In<sub>6</sub>S<sub>7</sub> (P2<sub>1</sub>/m, No. 11), in the In<sub>6</sub>Se<sub>7</sub> lattice by HSEsol → calculated band gap 1.18 eV; vs measured: unstrained In6S7 (P21/m): band gap = 0.64 eV (single crystal, electrical conductivity and Hall coefficient against temperature)
SiWO<sub>4</sub> (Cmmm, No. 65) by GGA-PBE → volume 9.5 Å³/atom
ZrCo<sub>2</sub>Si<sub>6</sub> (P-3m1, No. 164) by PET-OMat-S (machine-learned potential) → elastic constant C44 86.12 GPa
orthorhombic perovskite ZnNaF<sub>3</sub>, (001)-plane biaxial strain: -1.5% by r²SCAN (remark: doubtful) → hole mass (harmonic mean over directions) 1.671 m_e
SnGe<sub>3</sub> (R3m, No. 160), (0001)-plane biaxial strain: -0.5% by GFN1-xTB (tight binding) → energy relative to the unstrained cell 0.487 meV/atom, mean in-plane stress, positive in tension -0.571 GPa
ZrS2, sheet, +0.75% biaxial strain in its plane by GGA-PBEsol → electron affinity 5.30 eV
HfSSe, sheet, +0.5% biaxial strain in its plane by DFT-LDA (remark: without LO-TO splitting) → top optical phonon 311 cm-1
PbBi<sub>2</sub>Ca (P4/mmm, No. 123), +0.5% [100] uniaxial strain by DFT-LDA → density of states within about 0.2 eV of the Fermi level 0.583 states/eV per atom, mean Fermi velocity 6.842 10⁵ m/s, energy relative to the unstrained cell 0.003 meV/atom, uniaxial stress, positive in tension 0.075 GPa
Fe<sub>2</sub>B (I4/mcm, No. 140) by LAK → density of states within about 0.2 eV of the Fermi level 0.411 states/eV per atom, spin polarisation near the Fermi level -53.08 %, largest spin moment on one atom 2.476 μB; vs measured: ordered moment = 1.9 μB (tetragonal CuAl2-type, for Fe)
cubic BaTiO3 (Pm-3m), -1% uniaxial strain along [001] by DFT-LDA (remark: doubtful: the differences between the cells may be largely numerical noise or rounding) → mean electron mass 0.54 m_e; vs measured: BaTiO3 (P4mm): electron mass = 6.5 m_e (n-type)
hexagonal NbSi<sub>2</sub> by AM05 → density of states within about 0.2 eV of the Fermi level 0.391 states/eV per atom
Sc<sub>2</sub>YLaO<sub>6</sub> (Cm, No. 8), +2.25% [100] uniaxial strain by r²SCAN → longest distance from Y to its first shell of neighbours 2.456 Å, mean transverse strain -0.414 %
Al<sub>4</sub>NiRhRu<sub>2</sub> (R-3m, No. 166) by DFT-LDA → energy of formation -0.83 eV/atom
γ-CuBr (F-43m, No. 216), (111)-plane biaxial strain: +1% by GGA-PBE → volume 23.7 Å³/atom; vs measured: unstrained CuBr (F-43m): volume = 23.03 Å³/atom (diffraction)
W3MoO12 (P4/mmm), +2.25% shear strain between [100] and [001] by AM05 (remark: doubtful: the gap is so narrow that the bands may be crossed or inverted) → calculated band gap 0.08 eV
Ni<sub>2</sub>IrSi<sub>6</sub> (Immm, No. 71) by PET-OMat-S (machine-learned potential) → lowest optical phonon at the zone centre (negative if imaginary) 101.0 cm⁻¹
quartz-type GeO<sub>2</sub> by r²SCAN (remark: doubtful: it includes the strain energy of another functional's geometry) → energy of formation -1.74 eV/atom; vs measured: formation enthalpy = -132.6 kcal/mol (hexagonal)
Sr2ZrTiO6 (Amm2) by vdW-DF (remark: doubtful) → hole mass (harmonic mean over directions) 1.473 m_e
příbramite (CuSbSe2) (Pnma), +1.2% biaxial strain in the (010) plane by GGA-PBE → longest distance from Se to its first shell of neighbours 2.767 Å, strain normal to the (010) plane -0.737 %
GaS (P6<sub>3</sub>/mmc, No. 194), starting prototype: NiAs by r2SCAN+D3(BJ) → density of states within about 0.2 eV of the Fermi level 0.269 states/eV per atom, mean Fermi velocity 8.726 10⁵ m/s
GaTa (P4/mmm, No. 123) by r²SCAN → density of states within about 0.2 eV of the Fermi level 0.395 states/eV per atom, mean Fermi velocity 6.670 10⁵ m/s
ScYO<sub>3</sub> (R-3c, No. 167) by MACE-MPA-0 (machine-learned potential) → lowest optical phonon at the zone centre (negative if imaginary) -173.2 cm⁻¹
AgCo (Pm-3m, No. 221) by GGA-PBE → net moment 0.84 μB/atom
NiO8Cl2, sheet by HSEsol → ionization energy 9.97 eV